First-principles data

| compound | symmetry | system | theory | remark | result | measured |
|---|---|---|---|---|---|---|
| ordered Zr0.25Ti0.75O2 | Cmmm | applied [100]–[010] shear of +4.5% | GFN1-xTB (tight binding) | without LO-TO splitting | highest phonon wavenumber at q = 0 (without LO–TO splitting) 679 1/cm | - |
| ordered Ba0.5Sr0.5HfO3 | Fm-3m | - | r2SCAN meta-GGA | - | hole effective mass (harmonic mean over directions) 1.253 mₑ | - |
| FePd3Cu3Al | P-4m2 | +2.4% biaxial strain in the (001) plane | r²SCAN+rVV10 | - | calculated band-gap energy 0.0 eV | - |
| rock-salt GaAs | Fm-3m | - | PW91 | - | mean atomic volume 20 Å^3/atom | GaAs (F-43m): volume 22.59 Å³/atom (diffraction) |
| hexagonal hafnium diboride | - | at 16 GPa | DFT (PBEsol) | - | N(E) within ~0.2 eV of EF 0.094 states/eV per atom; Drude plasma energy ħω_p averaged over directions 4.917 eV; basal-plane Drude plasma energy ħω_p 5.013 eV; unscreened plasma frequency along c 4.718 eV; (ρλ)_avg over directions 20.85 10⁻¹⁶ Ω m²; bulk resistivity × MFP, basal plane 20.06 10⁻¹⁶ Ω m² | - |
| BaAlSi | P-6m2 | biaxial ε∥ = -1.5%, (0001) plane | r²SCAN+D3(BJ) | - | mean atomic volume 27 Å^3/atom | - |
| B2 MgAu | Pm-3m | +3% biaxial strain in the (111) plane, other dimensions held | EAM (force field) | - | strain energy 22.99 meV per atom; half-trace of the in-plane stress tensor (compression negative) 5.891 GPa | - |
| W3MoS8 | Imm2 | +0.75% biaxial strain in the (010) plane | DFT-LDA | doubtful | effective mass of electrons 0.57 mₑ | - |
| Ca2FeI6 | Fm-3m | - | DFT (PBE) | - | mean atomic volume 35 Å^3/atom | - |
| ordered Sn0.375Si0.625 | Amm2 | - | DFT (PBEsol) | - | E_form 0.1 eV atom⁻¹ | - |
| Au3CuIn4 | P2/m | - | DFT (PBEsol) | - | density ρ 11.01 g/cm^3; mean nearest-neighbour (NN) spacing 2.715 Å; c-axis length 7.465 Å; angle β between the conventional lattice vectors a and c 90.36 deg; mean distance between the indium site and the 6 closest atoms 2.794 Å | - |
| ScInSiGeO7 | P1 | - | DFT (PBEsol) | - | hole effective mass (harmonic mean over directions) 2.005 mₑ | - |
| RuIr | P4/mmm | - | DFT (PBE) | without LO-TO splitting | highest phonon wavenumber at q = 0 (without LO–TO splitting) 165 1/cm | - |
| GeSb2SeTe3 | R3m | +1.6% biaxial strain in the (0001) plane | rev-vdW-DF2 | doubtful | N(E) within ~0.2 eV of EF 0.304 states/eV per atom | - |
| KNaPt4Se3S3 | Cm | - | DFT (PBE) | doubtful | effective mass of electrons 0.40 mₑ | - |
| copper(I) telluride | I41/amd | - | RPBE | - | mean atomic volume 22 Å^3/atom | - |